Simulation summary

LDA predicts that HfScB4 [Pmmm] has an average DOS within approximately ±0.4 eV of the Fermi level of 0.197 states/eV per atom.

When unstrained Ti2CS (P63/mmc) is measured, the volume is 12.49 Å³/atom (diffraction). PBEsol predicts that Ti2CS [P63/mmc, no. 194] (+2% biaxial strain in the (0001) plane) has a mean atomic volume of 12.4 Å³ per atom.